First-principles data

DFT (r2SCAN) run on Mo2F5 (C2/c), on the lattice of Cr2F5 finished: magnetization M = 1.0 Bohr magnetons per atom
DFT-LDA run on BrRb (Pm-3m), ε_biax = +2% in the (001) plane finished: mean high-frequency relative permittivity = 3.118, orientationally averaged refractive index in the long-wavelength limit = 1.766, birefringence n∥ − n⊥ relative to the optic axis = -0.003 [measured: unstrained BrRb (Fm-3m): refractive index = 1.553 (powder, at 589 nm, grain immersion in white light); unstrained BrRb (phase not stated): electronic permittivity = 2.34 (squared refractive index extrapolated from visible to infinite wavelength)]
DFT (PBEsol) run on Li2NbO6V (R3) (remark: doubtful) finished: effective mass of electrons = 2.11 m_e
PBE+U run on BaTi2Mn2O9 (Pmmn) finished: unit-cell parameter a = 3.825 Å, lattice constant b = 14.41 Å, lattice constant c = 6.236 Å
PBEsol+D3(BJ) run on rocksalt OZn finished: ΔE relative to P42/mnm = 22.46 meV/atom
rev-vdW-DF2 run on ordered GeS0.25Se0.5Te0.25 (Pm), ordering with Pm symmetry, 22% of pairs unlike finished: unit-cell parameter a = 4.474 Å, lattice constant b = 3.914 Å, lattice constant c = 11.03 Å, density ρ = 5.232 g/cm3, average nearest-neighbor distance ⟨dNN⟩ = 2.560 Å
DFT (PBEsol) run on HfOS (P213), ε_biax = +0.75% in the (001) plane finished: hole effective mass (harmonic mean over directions) = 0.594 m_e, strain energy = 1.128 meV/atom, average in-plane normal stress (+ tensile, − compressive) = 1.744 GPa
DFT (PBEsol) run on AuBiSeTe (R3m) (remark: doubtful) finished: DOS within ~0.2 eV of EF = 0.035 states/eV per atom
AM05 run on Cu2FeSe4Ti (I-42m) (remark: doubtful: it includes the strain energy of another functional's geometry) finished: E_f = -0.4 eV atom⁻¹
DFT (PBEsol) run on O2SnZn (P3m1) (remark: doubtful: the gap is so narrow that the bands may be crossed or inverted) finished: theoretical bandgap = 0.0 eV
DFT (PBE) run on Pb3ZrTi2O9 (Pmm2) (remark: doubtful) finished: lattice constant c = 4.661 Å
DFT (PBEsol) run on sphalerite-type CdSe finished: average volume per atom = 28 Å³/atom [measured: CdSe (P63mc): volume = 28.05 Å³/atom (diffraction)]